First-principles data

Within HISS+SOC, the AuTlS2 (100) surface (space group P4/mbm, no. 127) (3.7 Å slab) is found to have an electron affinity χ of 4.36 eV. A neutral missing As atom in Ga3AlP3As (space group Pmm2, no. 25) (32 atoms per supercell) was studied in HSE06 (remark: doubtful: the k-mesh, or the interpolation on it, may be too coarse), where its total spin magnetic moment of the cell equals 0.500 μB and its max. atomic spin moment ms equals 0.068 μB. Within PBEsol, a neutral missing Hf atom (site 2 of 3) in Hf3ZrS4Se4 (space group P2/m, no. 10) (24-atom host supercell, chemical potentials taken from the elemental phases) (remark: doubtful: it includes the strain energy of another functional's geometry) is found to have a formation energy of 6.66 eV. TiSnTaS6 (space group Cm, no. 8) was studied in HISS, where its DOS near EF (about ±0.4 eV) equals 0.229 states/eV per atom. Substitutional Se on the Ga site in wurtzite gallium monophosphide (space group P6_3mc, no. 186) (x_Se = 12.5%) was studied in MS2, where its computed largest gap near EF equals 0.305 eV and its computed E_LUMO − E_HOMO equals 0.000 eV. In the lab, GaP (P63mc) shows a band gap of 2.19 eV (nanostructure, film, 10 K, photoluminescence excitation). Sc4AsTe4 (space group I4/m, no. 87) was studied in r²SCAN, where its cell volume per atom equals 26.9 Å^3/atom. Within r²SCAN, substitutional Ga on the Pb site (site 2 of 3) in Pb6CdTe7 (space group I4/mmm, no. 139) (1/12 substitution) is found to have an a-axis length of 4.546 Å, a lattice parameter c of 45.16 Å, a mean distance between the dopant and its 6 nearest neighbours of 3.196 Å and a change in average atomic volume of -1.704 %. Within r²SCAN, Ni substituting for Co in Cs2CoF6 (space group Fm-3m) (1 in 4) is found to have an a-axis length of 8.900 Å, a mean distance between the dopant and its 6 nearest neighbours of 1.789 Å and a change in average atomic volume of -0.361 %. Within PBEsol+DMFT, Fe4ZnGa (space group C2/m, no. 12) is found to have a largest screened d-shell local moment in the paramagnetic phase of 1.761 μB and a maximum short-time (τ = 0) d-shell moment of 2.298 μB. Within PBEsol, the plutonium(III) oxysulfide (10-11) surface (space group P-3m1, no. 164) (8.8 Å slab) (remark: doubtful: the result may have an error that comes from the set-up or the analysis) is found to have a max. atomic spin moment ms of 4.137 μB. Within LDA, the alpha-rhombohedral elemental boron (10-11) surface (4.0 Å slab) is found to have an electron affinity χ of 5.22 eV. Substitutional Zn on the Ga site in Ga2Se2Te (space group I4_1md, no. 109) (1/16 substitution) was studied in LDA, where its computed largest gap near EF equals 1.624 eV and its computed E_LUMO − E_HOMO equals 0.000 eV. Au substituting for Ru in Ti3MoRu2 (space group P4/mmm) (1 in 8) was studied in MS0 (remark: doubtful: it includes the strain energy of another functional's geometry), where its substitution energy equals 0.56 eV. Within r²SCAN, a neutral missing Sb atom (next to 5 La and 1 Y) in La3YSb4 (space group Cmmm, no. 65) (32 atoms per supercell) is found to have a DOS near EF (about ±0.4 eV) of 0.276 states/eV per atom. Substitutional F on the O site (site 3 of 3) in CuInO3 (space group R3m, no. 160) (1/21 substitution) was studied in PBEsol, where its DOS near EF (about ±0.4 eV) equals 0.458 states/eV per atom. the KHg2AlS4 (001) surface (space group I222, no. 23) (12.7 Å slab) was studied in r²SCAN+D3(BJ)-ATM, where its computed bandgap equals 2.11 eV. Within r²SCAN, substitutional Zr on the Sc site in La3ScZn4 (space group P4/mmm, no. 123) (1/4 substitution) is found to have a DOS near EF (about ±0.4 eV) of 0.921 states/eV per atom. indium pyrosilicate (space group Fd-3m, no. 227) was studied in HSE06, where its computed largest gap near EF equals 3.698 eV and its computed E_LUMO − E_HOMO equals 3.698 eV. Within PBEsol, the Ti3Nb2C2N3 (110) surface (space group I4/mmm, no. 139) (8.6 Å slab) is found to have a DOS near EF (about ±0.2 eV) of 0.422 states/eV per atom. Ca2MnSbO6 (space group P21/m) was studied in r²SCAN+rVV10 (remark: not the ground state), where its max. atomic spin moment ms equals 3.478 μB. the La2RuPd (110) surface (space group Fm-3m, no. 225) (10.1 Å slab) was studied in mBEEF, where its work function φ equals 2.86 eV. Within HSEsol, the CsSnBi (11-20) surface (space group P6_3mc, no. 186) (9.2 Å slab) is found to have an electron affinity χ of 2.80 eV. SrPdP (space group P-6m2) was studied in SevenNet-0 (machine-learned potential), where its bulk modulus B0 equals 73 GPa. the orthorhombic YbCoO3 (100) surface (10.8 Å slab) was studied in TASK (remark: 4f levels left out), where its E_vac − E_VBM equals 4.93 eV.